Calculated properties

## tetragonal Pd₂Si (palladium silicide) (P4/nmm)
r2SCAN results
cell volume per atom: 14.6 A^3/atom
experiment: Pd2Si (P-62m): volume = 13.94 Å³/atom (diffraction)

## tetragonal Li₂CdI₄ (P4̄2m), biaxial ε_∥ = +2.4%, (001) plane
r2SCAN results
cell volume per atom: 37.8 A^3/atom